compound; symmetry; system; method; remark; result; lab value
Si3CGe2; Cm, monoclinic; -; LDA; -; computed band gap E_g 0.00 eV; -
ordered WSe1.5S0.5; -; 2D slab, under an in-plane biaxial strain of +0.5%; PBE; -; average electron effective mass 0.34 m0; -
Li2Fe3TeO8; P63mc, hexagonal; biaxially strained by +4.5% in the (0001) plane, cell otherwise fixed; PBE; -; magnetic moment per atom 1.00 μB/atom; -
PdPtNi2; P4mm; on the lattice of CoPtNi2; vdW-DF; -; magnetic moment per atom 0.42 μB/atom; -
geikielite (MgTiO3); -; -; rev-vdW-DF2; -; lowest q = 0 optical phonon frequency ν_opt (minus sign if imaginary) 234.6 cm⁻¹; -
TiSi3O8; P3m1, trigonal; uniaxially strained by +1.2% along [1-100]; MACE-MPA-0 (machine-learned potential); -; average volume per atom 18.2 Å³ per atom; -
Cd2HgTe3; I-4m2; -; revPBE; -; computed band gap E_g 0.34 eV; -
Pb2TiSnO6; Pmm2; +1.8% shear strain between [010] and [001]; SevenNet-l3i5 (machine-learned potential); -; "E(ε) − E(0) 0.545 meV per atom; shear stress 0.750 GPa"; -
orthorhombic ZnSiN2; Pna21, orthorhombic; uniaxially strained by +0.75% along [100]; PBEsol; -; average volume per atom 10.3 Å³ per atom; -
delafossite PtCoO2; -; -4.5% axial strain along [11-20] at fixed cross-section; PBEsol; -; "electronic DOS in a window of about ±0.2 eV centered on the Fermi energy 0.206 states/eV per atom; axial stress under uniaxial loading (tensile positive) -20.39 GPa"; -
ordered Si0.125Ge0.875; Pmm2, orthorhombic; -; r2SCAN; -; computed smallest valence-to-conduction band gap at the same k-point 0.779 eV; -
platinum nickel oxide (PtNiO2); R-3m, rhombohedral; -; PBEsol; not the ground state; average volume per atom 10.5 Å³ per atom; -
AuCd; P63/mmc; -; PBE; -; average volume per atom 23.1 Å³ per atom; AuCd (Pm-3m): volume 18.30 Å³/atom (diffraction)
Ag2SnBr6; Fm-3m; -; PET-OMat-S+D3(BJ) (machine-learned potential); -; heat of formation -0.48 eV/atom; -
PtNiGeSi; Pmn21, orthorhombic; -; rev-vdW-DF2; -; DOS at the Fermi level 0.310 states/eV per atom; -
iron nickel arsenide (Fe3NiAs8); P2/m, monoclinic; -; PBE; -; heat of formation -0.26 eV/atom; -
Ta4VCN4; Cm, monoclinic; -; r2SCAN; -; "a 12.41 Å; b 2.935 Å; c lattice constant 5.817 Å; crystal density 13.26 g/cm^3; mean nearest-neighbor separation 2.174 Å; conventional-cell β 95.26 degrees"; -
scandium zinc aluminum oxide (ScZnAlO4); R3m, rhombohedral; -; MACE-MPA-0 (machine-learned potential); without LO-TO splitting; highest-frequency Γ mode without LO–TO splitting 665 cm⁻¹; -
gallium germanide (GaGe); I-4m2, tetragonal; -; PBE; -; "electronic DOS in a window of about ±0.2 eV centered on the Fermi energy 0.453 states/eV per atom; mean carrier speed at the Fermi energy 11.37 10⁵ m/s"; -
Ni-Ag-Cu compound NiAgCu2; P21/m, monoclinic; biaxially strained by -3% in the (010) plane, cell otherwise fixed; LDA; -; electronic DOS in a window of about ±0.2 eV centered on the Fermi energy 0.454 states/eV per atom; -
strontium calcium titanium oxide (SrCaTi2O6); Cmmm, orthorhombic; -; RPBE+U; -; average volume per atom 12.3 Å³ per atom; -
indium manganese iron oxide (In2MnFeO6); R3, rhombohedral; lattice parameters set to Bi2MnFeO6 values; revPBE; -; magnetic moment per atom 0.77 μB/atom; -
AlB2-type TiB2; P6/mmm, hexagonal; -; PBEsol; -; "a 3.019 Å; c lattice constant 3.186 Å; crystal density 4.588 g/cm^3; mean nearest-neighbor separation 1.949 Å"; a = 3.028, c = 3.228 Å, density 4.5 g/cm³ (hexagonal, hP3)
niobium carbide (Nb2C); P-3m1, trigonal; -; r2SCAN; -; "electronic DOS in a window of about ±0.2 eV centered on the Fermi energy 0.343 states/eV per atom; mean carrier speed at the Fermi energy 3.346 10⁵ m/s"; -
ordered Cd0.5Zn0.5O; Cm, monoclinic; +2.25% [010]/[100] shear strain; PBEsol; -; "E(ε) − E(0) 0.420 meV per atom; shear stress 0.500 GPa"; -
niobium iron cobalt silicide (NbFeCoSi); F-43m, cubic; uniaxially strained by -1.5% along [110]; PBE; -; magnetic moment per atom 0.49 μB/atom; -
ordered Sn0.125Si0.875; P3m1, trigonal; -; WC; -; average volume per atom 21.9 Å³ per atom; -
Ag4PdCuSn2; Pm; -; r2SCAN; -; electronic DOS in a window of about ±0.2 eV centered on the Fermi energy 0.290 states/eV per atom; -
scandium cobalt antimonide (Sc5CoSb3); P63/mcm, hexagonal; -; LDA; -; computed band gap E_g 0.00 eV; -
InAlAsP; Pmm2, orthorhombic; biaxially strained by -2% in the (001) plane; LAK; -; computed band gap E_g 1.63 eV; -
CuZr; Pm-3m; -; PET-MAD-S 1.6 (machine-learned potential); -; heat of formation -0.10 eV/atom; -
SbP; -; sheet; revPBE+SOC; -; computed band gap E_g 0.41 eV; -